Calculated properties

FeCo (space group Cmmm) / MEAM (force field) / mean atomic volume: 11 Å³/atom; vs expt.: FeCo (Pm-3m): volume 11.66 Å³/atom (diffraction)